Computed values

Q: What does HSEsol give for the (001) orthorhombic CsYbI3 surface (Pnma) (12.5 Å thin film) (remark: 4f levels left out)?
A: The computed smallest direct gap is 4.607 eV.

When bulk Cd5SeTe4 (alloy, F-43m) is measured, the band gap is 1.43 eV (photoluminescence).
Q: What does HSE06 give for the (100) orthorhombic Cd5SeTe4 surface (Imm2) (9.1 Å thin film)?
A: The computed smallest direct gap is 2.182 eV.

Task: estimate the r2SCAN+D3(BJ) result for the (100) tetragonal BeAg2SnS4 surface (I-4) (8.4 Å thin film).
Answer: computed smallest direct gap 1.742 eV

Task: estimate the PBEsol result for the (001) monoclinic AuAlS2 surface (C2/c) (5.8 Å thin film).
Answer: computed smallest direct gap 1.951 eV

Q: What does HSE03+SOC give for a 2D sheet of trigonal SiTe (P-3m1) (1L nanosheet) (remark: doubtful)?
A: The computed smallest direct gap is 0.287 eV.

In experiments on bulk BaMgF4 (Cmc21), the optical gap is 9.5 eV (absorption onset from transmission and excitation spectra).
Q: What does HSE06 give for the (010) orthorhombic BaMgF4 surface (Cmcm) (21.6 Å thin film)?
A: The computed smallest direct gap is 8.727 eV.

When LiAlSe2 (Pna21) is measured, the band gap is 3.6 eV (powder, optical band gap).
Q: What does TM give for tetragonal LiAlSe2 (I-42d)?
A: The computed smallest direct gap is 3.029 eV.

Measurements on In2S3 (β, I41/amd) find a smallest direct gap of 2.03 eV (300 K, optical).
Task: estimate the HISS result for In2S3 (Imm2).
Answer: computed smallest direct gap 2.438 eV